Simulation summary

compound, space group, system, functional, remark, ionization potential [eV], measured
zinc-blende GaP, F-43m, "(110) surface, 5.8 Å film", MS2, -, 5.67, ionisation energy 6.01 eV ((110) face)
cesium dichloroiodate (10-10), R-3m, film 3.6 angstroms in thickness, DFT (PBEsol), -, 6.62, -
GeSiO₄ (010), Cmmm, film 12.3 angstroms in thickness, DFT (PBEsol), -, 7.81, -
dipotassium hexafluorotitanate (10-10), P-3m1, film 9.9 angstroms in thickness, DFT (PBEsol), -, 7.46, -
Ni₂Cl₃Br, C2/m, "isolated sheet, 1L", r2SCAN+rVV10, -, 6.93, -
Sc₂F₃Br₃, -, "Te atom occupying a Br lattice site (Te_Br) in a sheet, 1 of 12 replaced", r2SCAN+rVV10, doubtful, 5.52, -
strontium iron arsenide (101), I4/mmm, film 3.8 angstroms in thickness, WC, doubtful, 4.31, -
cadmium(II) selenide, -, "thin (110)-oriented layer, slab thickness of about 9 Å", DFT (LDA), -, 5.93, -
Pd₃SeS₅, -, isolated sheet, DFT (PBE), doubtful, 6.26, -
CsRbGeF₆ (110), F-43m, film 6.4 angstroms in thickness, DFT (PBE), -, 8.03, -
1T-PtSSe, -, "isolated sheet, 1L", PBE+D3(BJ), doubtful, 5.61, -
rhombohedral lithium metaniobate (11-20), R3c, film 5.2 angstroms in thickness, DFT (LDA), -, 6.52, -
platinum ditelluride, -, isolated sheet, HSE06@PBE, -, 4.90, -
Ga₂AlAs₃ (100), Imm2, film 8.1 angstroms in thickness, HSE06@PBE, -, 5.48, -
NaCl-type sodium bromide (110), -, film 12.6 angstroms in thickness, DFT (LDA), -, 6.17, -
AlBAsSb (11-20), R3m, film 7.8 angstroms in thickness, DFT (r2SCAN), -, 4.87, -
hexagonal H₂CdO₂, -, "isolated sheet, 2-layer", PBEsol+D3(BJ), -, 4.24, -
ZnSnPAs, R3m, "(11-20) surface, 4.1 Å film", DFT (PBE), -, 5.31, -
Sr2HfSnO6, I4/m, "(100) surface, 11.4 Å film", DFT (PBEsol), -, 6.11, -
TiSn₃S₇Se, Cm, "isolated sheet, 2-layer", r2SCAN+D3(BJ), doubtful, 6.79, -
ZnGa2S4, I-42m, "(101) surface, 18.6 Å film", DFT (PBEsol), -, 6.27, -
4H-SnS2, P63mc, "sheet, 4 layers", r2SCAN+rVV10, -, 6.93, "SnS2 (P-3m1): ionisation energy 6.44 eV (single crystal, 300 K, slight surface contamination, possible band bending, XPS)"
In₂AlPAs₂ (010), Cm, film 4.2 angstroms in thickness, DFT (PBE), -, 5.37, -
MgZnO₂ (11-20), P-6m2, film 5.2 angstroms in thickness, DFT (r2SCAN), -, 4.97, -